Formula, Space group, System, measured, Functional, Remark, Result
V3Ag2S6Se, P-62m, "(10-10) facet, t_film = 4.7 Å", -, HSE06, doubtful: it includes the strain energy of another functional's geometry, surface energy per unit area 0.95 J/m2
PtAg, Pmmn, -, -, r2SCAN, -, density of states N(E) averaged over approximately EF ± 0.4 eV 0.418 states/eV per atom
Sr4Ba5, I4/mmm, -, -, HSE06, -, calculated band gap 0.00 eV
Pt4SrB, P6/mmm, "Ir on the Pt site (IrPt) (6-fold site), 1 out of 24", -, rMS-RPBEl, -, density of states N(E) averaged over approximately EF ± 0.4 eV 0.566 states/eV per atom
Sn2Zn, Fm-3m, "Cu on the Zn site (CuZn), 1 out of 8", -, BEEF-vdW, -, substitution energy E_sub -0.10 eV
V5S8, C2/m, -, "ordered moment 1.5 μB (for V, neutron diffraction)", AM05, -, density of states N(E) averaged over approximately EF ± 0.4 eV 0.819 states/eV per atom; spin polarization near EF 17.36 %; largest atomic spin magnetic moment 1.725 Bohr magnetons
Pd5Rh, P4/mmm, -, -, r2SCAN+D3(BJ)-ATM, -, density of states N(E) averaged over approximately EF ± 0.2 eV 1.860 states/eV per atom
BeZn2Te3, P3m1, -, -, mBEEF, -, calculated band gap 2.18 eV
MgAl2O4, Cmcm, "C substituting for O (next to 3 Al), 4.17% C", -, HSE06, -, unit-cell parameter a 2.802 Å; lattice parameter b 9.183 Å; unit cell dimension c 9.386 Å; mean dopant–neighbour distance over the 3 closest atoms 2.038 Å; change in average atomic volume 1.633 %
InSc2S, R-3m, "Se on the S site (SeS), 1 out of 7", -, HSE06, -, density of states N(E) averaged over approximately EF ± 0.4 eV 0.381 states/eV per atom
Cs2K2ZnSb2, R-3m, "neutral Zn vacancy, 28-atom cell, from the pure elements", -, PBEsol, -, energy of formation 0.94 eV
In2PdNiSr2, Pmn21, -, -, PBEsol, -, density of states N(E) averaged over approximately EF ± 0.4 eV 0.589 states/eV per atom; excess enthalpy over a mechanical mixture of Pnma SrPdIn and Pnma SrNiIn 1.859 meV atom⁻¹
Zr2Mg3, R-3m, -, -, r2SCAN, -, unit-cell parameter a 3.225 Å; unit cell dimension c 38.85 Å
NaBiHf2O6, R3, "P substituting for O (2-fold site), 1 in 18", -, HSE06, doubtful, calculated maximum gap around the Fermi energy 1.039 eV; calculated occupied-unoccupied gap 0.539 eV; largest atomic spin magnetic moment 0.566 Bohr magnetons
CdHg2Zn2Se5, Cm, "Mn substituting for Zn (site 1 of 2), 1 in 6", -, PBEsol, "doubtful: the moment doesn't fit the electron count, so bands are partly filled on this k-mesh", total spin moment per cell 4.875 Bohr magnetons; largest atomic spin magnetic moment 4.187 Bohr magnetons
MoTaN, Cm, "(010) facet, t_film = 7.3 Å", -, HSE06, doubtful: it includes the strain energy of another functional's geometry, surface energy per unit area 2.86 J/m2
Zr3Hf3CN3, P1, "Ta on the Zr site (TaZr) (next to 2 C and 4 N), 1 out of 9", -, BEEF-vdW, doubtful: it includes the strain energy of another functional's geometry, substitution energy E_sub 1.19 eV
W4MnCr7Ge2Si2, Fmm2, -, -, PBEsol, -, magnetic moment per atom 0.23 μB/atom
Cr2NiB2, P4/mbm, "neutral Cr-on-Ni antisite, 40-atom cell", -, LDA, -, density of states N(E) averaged over approximately EF ± 0.4 eV 0.739 states/eV per atom
NiBa2F6, P-3m1, -, -, LDA+U, -, magnetic moment per atom 0.22 μB/atom
Ga2InScN4, C2/m, "neutral Ga antisite on the Sc site (GaSc), 32 atoms per supercell, pure elements as reference", -, PBEsol, -, energy of formation 3.74 eV
Pb5STe4, R-3m, "(11-20) facet, t_film = 9.0 Å", -, vdW-DF3-opt1, doubtful: it includes the strain energy of another functional's geometry, surface energy per unit area 0.42 J/m2
K3OBr, P4/mbm, "(100) facet, t_film = 7.3 Å", -, r2SCAN, -, surface energy per unit area 0.28 J/m2
OsCs2Cl4Br2, I4/mmm, -, -, mBEEF, -, density of states N(E) averaged over approximately EF ± 0.4 eV 0.390 states/eV per atom; spin polarization near EF -97.92 %; largest atomic spin magnetic moment 1.493 Bohr magnetons
TaNb2, Cmmm, "(010) surface, 20.8 Å film", -, r2SCAN+SOC, -, workfunction 4.69 eV
Cd2Mg2S3Te, R3m, "neutral missing Cd atom (VCd) (site 1 of 2), 32 atoms per supercell", -, LDA, doubtful, total spin moment per cell 0.000 Bohr magnetons
Al5Cu2, -, "(101)-oriented film, roughly 8 Å in thickness, outermost Cu sites occupied by Co", -, PBEsol+DMFT, -, calculated band gap 0.00 eV
Cd4SSe3, Amm2, "neutral Se antisite on the S site (SeS), 32 atoms per supercell, pure elements as reference", -, HSE06, doubtful: it includes the strain energy of another functional's geometry, energy of formation -0.04 eV
CdHg5S2Se4, P1, -, -, B3PW91, doubtful: it includes the strain energy of another functional's geometry, excess enthalpy over a mechanical mixture of Cc Cd3SSe2 and Cc Hg3SSe2 3.507 meV atom⁻¹
GaPdHf4, P4/mcc, "Au on the Pd site (AuPd), 1 out of 4", -, r2SCAN, -, density of states N(E) averaged over approximately EF ± 0.4 eV 0.964 states/eV per atom
stibnite antimony(III) sulfide, -, "Re on the Sb site (ReSb) (5-fold site), 1 out of 16", -, r2SCAN+rVV10, doubtful, largest atomic spin magnetic moment 1.124 Bohr magnetons
Cu2CeLiP2, P-3m1, "(11-20) facet, t_film = 7.9 Å", -, PBEsol+SOC, -, workfunction 3.38 eV